First-principles data

La₂CCl (R3̄m) by the RPA on the volume (on r2SCAN's orbitals) -> volume by the RPA 23.27 Å³ per atom [measured: volume 23.54 Å³/atom (diffraction)]
SrLa₄H₁₀ (R3̄m) by the RPA on the volume (on r2SCAN's orbitals) -> volume by the RPA 15.08 Å³ per atom
CsLiZnTe2 (I-4m2) by the RPA on the volume (on r2SCAN's orbitals) -> volume by the RPA 30.76 Å³ per atom
Li₃SrCuN₂ (I4₁md) by the RPA on the volume (on r2SCAN's orbitals) -> volume by the RPA 13.60 Å³ per atom